Calculated properties

HSE06 predicts that monoclinic ScYO4 (space group No. 8) ((001)-plane biaxial strain: +1%) has an atomic volume of 11.8 Å^3/atom. r²SCAN predicts that orthorhombic SnVO4 (space group No. 26) has an atomic volume of 12.1 Å^3/atom. TM predicts that AlB2-type CrB2 has an atomic volume of 7.6 Å^3/atom. When it is measured, the volume is 7.82 Å³/atom (diffraction). PBEsol predicts that Ti10B5CSi4 (space group Pm) (-0.5% uniaxial strain along [100]) has an atomic volume of 12.9 Å^3/atom. HSE06+D3 gives monoclinic SiF4 (space group No. 15) an atomic volume of 15.1 Å^3/atom. Experimentally, SiF4 (I-43m) has a volume of 15.83 Å³/atom (diffraction). PBEsol predicts that trigonal In5Au3Ag3Cu (space group No. 156) has an atomic volume of 21.1 Å^3/atom. PBEsol gives orthorhombic PtCo2 (space group No. 63) (parallel magnetic moments) an atomic volume of 12.1 Å^3/atom. HSE06 predicts that monoclinic In3Al3Ga4P4Sb6 (space group No. 8) has an atomic volume of 26.9 Å^3/atom. r²SCAN gives orthorhombic InAlCu4Sc6 (space group No. 69) an atomic volume of 18.4 Å^3/atom. PET-OMat-S (machine-learned potential) gives tetragonal Al8Pt3CoRu4 (space group No. 139) an atomic volume of 13.6 Å^3/atom. r2SCAN+D3(BJ) predicts that orthorhombic C4H12Si (space group No. 62) (external pressure of 2 GPa) has an atomic volume of 7.8 Å^3/atom. PBEsol+D3(BJ)-ATM gives trigonal Hf3Si2N (space group No. 164) an atomic volume of 15.5 Å^3/atom. SevenNet-0 (machine-learned potential) predicts that Ti5Mo3 (space group P4/mmm) has an atomic volume of 16.0 Å^3/atom. PET-OMat-S (machine-learned potential) predicts that tetragonal Rh12ZrHfSc2 (space group No. 139) has an atomic volume of 15.2 Å^3/atom. r²SCAN predicts that orthorhombic WGeO4 (space group No. 52) ((001)-plane biaxial strain: -2%) has an atomic volume of 12.8 Å^3/atom. PBEsol gives V3RhPt4 (space group Amm2) (at 8 GPa) an atomic volume of 13.6 Å^3/atom. PBEsol gives trigonal Ga6NP4As (space group No. 156) an atomic volume of 19.0 Å^3/atom. PBEsol predicts that monoclinic Si4CSn3 (space group No. 8) has an atomic volume of 21.4 Å^3/atom. EAM (force field) predicts that rhombohedral Pd6Ta7 (space group No. 166) has an atomic volume of 17.4 Å^3/atom. PBEsol gives Cd2YPt (space group Cmcm) an atomic volume of 21.1 Å^3/atom. r2SCAN+rVV10 gives tetragonal Li2Ba2STeF2 (space group No. 99) an atomic volume of 21.9 Å^3/atom. PBEsol predicts that TaIr3Al2 (space group P4/mmm) (at 10 GPa) has an atomic volume of 13.6 Å^3/atom. rVV10 predicts that monoclinic C8H18N2Te4 (space group No. 12) has an atomic volume of 13.4 Å^3/atom. r2SCAN+D3(BJ) gives monoclinic C22F14 (space group No. 14) ((010)-plane biaxial strain: -2%) an atomic volume of 10.6 Å^3/atom. As measured, unstrained C22F14 (P21/c) has a volume of 11.07 Å³/atom (173 K, diffraction). PBEsol predicts that orthorhombic In3BP4 (space group No. 38) has an atomic volume of 21.5 Å^3/atom. rev-vdW-DF2 predicts that GaP5 (space group Cc) (at 6 GPa) has an atomic volume of 16.2 Å^3/atom. r2SCAN+D3(BJ) gives monoclinic InPO (space group No. 12) an atomic volume of 19.1 Å^3/atom. PET-MAD-S 1.6 (machine-learned potential) predicts that rutile-type SiO2 has an atomic volume of 7.8 Å^3/atom. Experiment gives SiO2 (P42/mnm) a volume of 7.75 Å³/atom (diffraction). HSE06 gives rhombohedral Pt2Ge3Se5 (space group No. 166) (external pressure of 6 GPa) an atomic volume of 18.5 Å^3/atom. SevenNet-0 (machine-learned potential) gives HfZr5N6 (space group P-62m) an atomic volume of 13.4 Å^3/atom. rSCAN predicts that Mg2VO3 (space group P-3m1) (remark: doubtful: a missing or small moment may come from starting with too little spin, or none) has an atomic volume of 9.0 Å^3/atom. MACE-MPA-0 (machine-learned potential) predicts that tetragonal AgCuPd8 (space group No. 83) has an atomic volume of 15.4 Å^3/atom.